evGW0 gives monoclinic KInS₂ in C2/c, monoclinic (r2SCAN+rVV10 optimized structure) a theoretical energy band gap of 4.13 eV.
DFT (r2SCAN) predicts that Be4B in P4/nmm has a volume of 7.8 Å^3/atom. When it is measured, the volume is 8.00 Å³/atom (diffraction).
PBEsol, Reuss's bound at 300 K, on the crystal relaxed again in that gives zircon-type dysprosium orthovanadate a compression modulus of 136 GPa. As measured, DyVO4 (I41/amd) has a bulk modulus of 140 GPa (from the elastic constants).
B3LYP predicts that filled skutterudite CaFe₄Sb₁₂ has a lattice parameter a of 9.446 Å. In the lab, it shows a = 9.171 Å (skutterudite).
r²SCAN+rVV10 gives perovskite YbFO a volume of 10.8 Å^3/atom. Experiment gives it a volume of 11.01 Å³/atom (diffraction).
r²SCAN0 gives Cs2PdSe8 in I41/acd a lattice parameter a of 15.159 Å and a lattice parameter c of 13.141 Å.
DFT-PBE predicts that monoclinic nickel diphosphide has a volume of 14.9 Å^3/atom. In experiments on NiP2 (C2/c), the volume is 14.50 Å³/atom (diffraction).
DFT (r2SCAN) gives monoclinic Ba₃Sr₂Ti₅O₁₅ in C2/m, monoclinic a theoretical minimum direct band gap of 2.29 eV. As measured, Ba0.6Sr0.4TiO3 (alloy, Pm-3m) has a smallest direct gap of 3.55 eV (film, optical transmission).
hybrid DFT (HSE06) gives tetragonal spinel manganomanganic oxide (r2SCAN+U relaxed structure) a theoretical energy band gap of 2.78 eV.
vdW-DF-cx predicts that eitelite Na₂Mg(CO₃)₂ has a volume of 10.6 Å^3/atom. Experiment gives Na2Mg(CO3)2 (R-3) a volume of 10.54 Å³/atom (diffraction).
SCAN gives AlB2-type vanadium diboride an elastic constant C33 of 519 GPa, an elastic constant C44 of 231 GPa and an elastic constant C66 of 304 GPa.
DFT-PBEsol gives rhombohedral elemental bismuth in R-3m, rhombohedral an elastic constant C33 of 43.6 GPa, an elastic constant C44 of 16.5 GPa and an elastic constant C66 of 27.7 GPa. When Bi (R-3m) is measured, the C33 is 38.1 GPa (single crystal, 301 K, adiabatic), the C44 is 11.5 GPa (α-As type) and the C66 is 19.4 GPa (at 290 K, by ultrasonic pulse echo overlap, on a single crystal).